Simulation summary

| crystal | symmetry | case | functional | remark | result | experimental value |
|---|---|---|---|---|---|---|
| Hf$_{3}$Zr$_{2}$N$_{5}$ | C2/m, monoclinic | O$_{N}$ (next to 6 Hf), 1 in 15 | revPBE | - | electronic density of states near the Fermi level (within about 0.4 eV) 0.315 states/eV per atom | - |
| Cu$_{2}$In$_{2}$SSe$_{3}$ | C2, monoclinic | - | HSE06 | - | theoretical energy gap 0.79 eV | CuInSe1.5S0.5 (alloy, I-42d): band gap = 1.1 eV (film, 295 K, optical transmission) |
| SnSi$_{5}$GeC$_{5}$ | Pm, monoclinic | - | PET-MAD-S 1.6 (machine-learned potential) | - | shear modulus (VRH average) 124.8 GPa; Young's modulus E in the Hill approximation 300.1 GPa; highest phonon frequency at q = 0 for the cell used in the calculation 820.5 cm-1; formation energy referenced to the Pm phases of SnSi$_{5}$Ge$_{6}$ and SnSi$_{5}$C$_{6}$ 251.1 meV per atom | - |
| GeBiSbTe4 | R3m | Ga on the Ge site, site fraction 1/4 | PET-OMAD-S (machine-learned potential) | doubtful: it includes the strain energy of another functional's geometry | substitution energy -0.17 eV | - |
| SnSi$_{5}$C$_{6}$ | Cm, monoclinic | V$_{C}^{×}$ (site 5 of 6), 24-atom cell, from the pure elements | PBE | - | energy of formation 4.08 eV | - |
| WMnAs | P4/nmm, tetragonal | (100) surface, 3.8 Å film | PBE | doubtful | average distance from each atom to its closest neighbor 2.423 Å; slab thickness between the outermost nuclei 3.022 Å; shortest interatomic contact 2.270 Å | - |
| MoPt2 | - | (001) film, about 12 Å thick, with Ni for the outermost Pt | PBEsol | - | electronic density of states near the Fermi level (within about 0.2 eV) 1.039 states/eV per atom | - |
| HgZnSeTe | P3m1, trigonal | - | Stillinger-Weber (force field) | - | shear modulus (VRH average) 20.72 GPa; Young's modulus E in the Hill approximation 55.04 GPa; elastic constant C$_{11}$ 78.54 GPa; elastic constant C$_{12}$ 39.67 GPa; elastic constant C$_{13}$ 38.27 GPa; elastic constant C$_{33}$ 91.98 GPa | - |
| SnPb3S4 | Pm-3m | - | MACE-MPA-0 (machine-learned potential) | doubtful: the cell and its end members may not have kept one structure | formation energy referenced to the Fm$\bar{3}$m phases of PbS and SnS 4.100 meV per atom | - |
| rock-salt CdS | Fm-3m | Cu substituting for Cd, 1 in 16 | MACE-MPA-0 (machine-learned potential) | - | substitution energy 1.38 eV | - |
| CrSi2-type tantalum digermanide | - | (0001) surface, 4.5 Å film | AM05 | - | workfunction 4.09 eV | - |
| IrCo$_{2}$Ni | - | film with its surfaces parallel to the (100) planes, about 10 Å thick ({100} on the underlying tetragonal axes) | RPBE | - | magnetic moment 1.18 μB/atom | - |
| WMo2Si6 | C222 | (001) surface, 6.6 Å film | optB86b-vdW | - | workfunction 4.40 eV | - |
| MnFeTe$_{2}$ | P$\bar{4}$m2, tetragonal | nanosheet, 1 layer | rev-vdW-DF2 | - | electronic density of states near the Fermi level (within about 0.2 eV) 0.633 states/eV per atom; electron spin polarization in an energy window around E$_{F}$ 52.55 %; maximum spin magnetic moment on a single atom 2.093 Bohr magnetons | - |
| LiNbO3-type zinc metastannate | - | - | LDA | - | theoretical minimum vertical band gap 1.050 eV | band gap = 3.4 eV |
| MgZnO$_{2}$ | P3m1, trigonal | (11$\bar{2}$0) surface, 4.9 Å film | r2SCAN | - | EA 3.09 eV | - |